According to r²SCAN, the point defect Zr_La in LaCo₄Al (space group P6̄m2) (1 of 6 replaced) has a density of states within about 0.4 eV of the Fermi energy of 0.872 states/eV per atom, a spin polarisation of the electronic states near the Fermi level of -48.37 %, a net spin magnetisation per cell of 31.34 μB and a highest spin moment of any atom of 1.796 μB.
At the GAM level, a neutral As-on-Ga antisite (site 1 of 5) in Ga5AlAs2Sb4 (space group Pmm2) (24-atom cell, from the pure elements) shows an energy of formation of 1.4 eV.
At the r²SCAN+SOC level, the Pt₂CuIn₄(112̄0) surface (space group R3̄m) (film thickness 10.7 Å) shows a density of states within about 0.2 eV of the Fermi energy of 0.439 states/eV per atom.
According to r²SCAN, the neutral point defect Al_Ti (site 1 of 2) in Al₄Ti₃C₆ (space group R3̄m) (pure-element reservoirs, 52-atom supercell) has an energy of formation of 3.3 eV.
At the GGA-PBEsol level, the neutral point defect N_Cr (8-fold site) in Cr₈N (space group P4₂/mnm) (calculated in a cell of 36 atoms) (remark: doubtful: the cells may be in different spin or electronic states, so their differences needn't come from the stated change) shows a density of states within about 0.4 eV of the Fermi energy of 0.920 states/eV per atom.
At the r²SCAN+SOC level, the Au₂SiTe₄(101) surface (space group I4̄2m) (film thickness 10.4 Å) shows a calculated band gap Eg of 0.0 eV.
According to GGA-PBEsol, CoPtNi₂Al₄ (space group P4mm) has a C13 of 167.5 GPa, a C33 of 228.5 GPa, a C44 of 118.5 GPa, a highest spin moment of any atom of 0.440 μB, a ν_VRH of 0.338 and a polycrystalline longitudinal sound velocity of 5.790 km s⁻¹.
According to r²SCAN-L, La₂O₃ (space group R3̄c) (remark: doubtful: the cell isn't fully relaxed) has a volume of 18 Å³ per atom. In experiments on La2O3 (Ia-3), the volume is 18.62 Å³/atom (diffraction).
According to r²SCAN+SOC, Hg substituting for In in Ca2Zn3In (space group Cm) (1 in 4) (remark: doubtful: it includes the strain energy of another functional's geometry) has a ΔE_sub of -0.1 eV.
At the HSE level, the neutral point defect Ca_Al in Ca₅Mg₄Al (space group P4/mmm) (pure-element reservoirs, 40-atom supercell) (remark: doubtful: it includes the strain energy of another functional's geometry) shows an energy of formation of 0.7 eV.
According to HISS, the Zn₂SeTe(010) surface (space group Cm) (film thickness 10.4 Å) has a calculated minimum direct band gap of 2.985 eV. In experiments on bulk ZnSe0.5Te0.5 (alloy, F-43m), the band gap is 2.3 eV.
At the HISS level, the ScZr₂Zn₅(100) surface (space group I4/mmm) (film thickness 11.1 Å) shows an E_vac − EF of 4.0 eV.
According to rVV10, InGa₅Se₅S (space group Cm) has a harmonic mean of the directional hole effective masses of 0.108 m0.
At the HSE level, the point defect Ni_Pd (10-fold site) in ScPdSn (space group P6̄2c) (1 of 12 replaced) shows a density of states within about 0.4 eV of the Fermi energy of 0.285 states/eV per atom.
At the SevenNet-l3i5 (machine-learned potential) level, HoB12 (space group Fm-3m) shows a formation energy per atom of -0.3 eV per atom.
At the r²SCAN level, the point defect Mg_Cu in Cu₂CrGaO₄ (space group C2/m) (1 of 8 replaced) shows a net spin magnetisation per cell of 0.961 μB and a highest spin moment of any atom of 2.580 μB.